DFT-PBEsol run on BaSrTi2O6 (P4/mmm), 1 + 1 superlattice finished: mean electron effective mass = 0.55 m_e
DFT-PBEsol run on Cr (Im-3m) finished: volume = 11.1 Å³/atom; vs experimental value: volume = 11.99 Å³/atom (diffraction)
MACE-MPA-0 (machine-learned potential) run on trigonal FeCoNi (P3m1, #156) finished: elastic constant C44 = 60.52 GPa
DFT-PBE run on AlGaN2 (P3m1), 2 + 2 superlattice finished: mean electron effective mass = 0.23 m_e